Simulation summary

Crystal	Space group	System	Functional	V/N [Å3/atom]	measured
ZnCuPtHf	F-43m	-	PET-OMAD-S (machine-learned potential)	15	-
Ca4AsP11	P1	-1% equibiaxial strain in (100)	MACE-MPA-0 (machine-learned potential)	22	-
AlTa	Cmmm	-	r2SCAN	17	-
TiMo3C4	Cmmm	-	HSE06	10	-
ScSF	P4/nmm	-	GAM	14	-
TlAgTe	Pnma	-	r2SCAN	29	volume = 27.44 Å³/atom (diffraction)
scheelite-type CaMoO4	I41/a	-	r²SCAN+rVV10	13	volume = 12.99 Å³/atom (298 K, diffraction)
HfCaN2	R-3m	-	PBEsol	13	-
ZnRu3Si2	P4/mmm	-	r2SCAN	13	-
SrN6	Fddd	-	rev-vdW-DF2	15	-
GaRhS	Pmn2_1	+2% axial strain in the [010] direction	rMS-RPBEl	16	-
BiCsN	C2/m	+1% equibiaxial strain in (010)	PBEsol	37	-
ZnAg2Au	C2/m	-	HSE12s	17	-
PbSi4C	Imm2	-2.4% axial strain in the [010] direction	r2SCAN	19	-
ZrTiZn	I4mm	-	r²SCAN+SOC	18	-
Au8ZrHf	P4/m	-	N12	18	-